At the DFT (PBE) level, hexagonal AlAg (space group P$\bar{6}$m2) (-2% biaxial strain in the (0001) plane) shows a N(E) within ~0.2 eV of E$_F$ of 0.236 states/eV per atom and an average Fermi velocity of 9.889 10⁵ m/s.
At the DFT-LDA level, rhombohedral ordered Sn$_{0.5}$Si$_{0.5}$Sb (space group R3m) shows a N(E) within ~0.2 eV of E$_F$ of 0.200 states/eV per atom, an average Fermi velocity of 4.543 10⁵ m/s, a c$_{11}$ of 58.71 GPa, a c$_{12}$ of 13.27 GPa, a c$_{13}$ of 3.72 GPa and a c$_{33}$ of 21.29 GPa.
According to DFT (PBEsol), rhombohedral elemental antimony (space group R$\bar{3}$m) (+2% biaxial strain in the (0001) plane, other dimensions held) (remark: doubtful) has a N(E) within ~0.2 eV of E$_F$ of 0.069 states/eV per atom.
At the DFT (PBEsol) level, orthorhombic PbSnGe$_2$ (space group Pmm2) shows a N(E) within ~0.2 eV of E$_F$ of 0.192 states/eV per atom and an average Fermi velocity of 5.677 10⁵ m/s.
According to DFT (PBEsol), hexagonal ZrRbBr$_3$ (space group P6$_3$/mmc) has a N(E) within ~0.2 eV of E$_F$ of 0.475 states/eV per atom.
According to r2SCAN meta-GGA, rhombohedral NbZr$_2$HfN$_4$ (space group R3m) (-1.5% uniaxial strain along [0001]) has a N(E) within ~0.2 eV of E$_F$ of 0.341 states/eV per atom, a strain energy of 2.650 meV per atom and a uniaxial stress (+ tensile, − compressive) of -4.690 GPa.
According to WC, InZr$_2$C MAX phase has a N(E) within ~0.2 eV of E$_F$ of 0.282 states/eV per atom.
According to DFT (PBE), NaCl-type manganese(II) telluride (on the lattice of CrTe) has a N(E) within ~0.2 eV of E$_F$ of 0.677 states/eV per atom, an average Fermi velocity of 5.136 10⁵ m/s, a spin polarization near the Fermi level of -24.72 %, a G$_{Hill}$ of 29.46 GPa, a Young's modulus (Voigt–Reuss–Hill average) of 72.23 GPa and a c$_{11}$ of 103.1 GPa. In experiments on MnTe (F-43m), the Young's modulus is 34 GPa (film, nanoindentation on the).
According to LAK, orthorhombic AlCuAgPt (space group Pmmm) (+1.6% uniaxial strain along [010]) has a N(E) within ~0.2 eV of E$_F$ of 0.326 states/eV per atom and an average Fermi velocity of 8.067 10⁵ m/s.
According to r2SCAN+rVV10, hexagonal ReWTe$_4$ (space group P$\bar{6}$m2) (at 4 GPa) has a N(E) within ~0.2 eV of E$_F$ of 0.532 states/eV per atom.
At the DFT (PBE) level, 1T-lithium vanadium disulfide (remark: doubtful) shows a N(E) within ~0.2 eV of E$_F$ of 0.450 states/eV per atom and an average Fermi velocity of 2.873 10⁵ m/s.
At the revPBE level, tetragonal Pb$_2$LaRbO$_6$ (space group P4/mmm) (remark: doubtful) shows a N(E) within ~0.2 eV of E$_F$ of 0.057 states/eV per atom.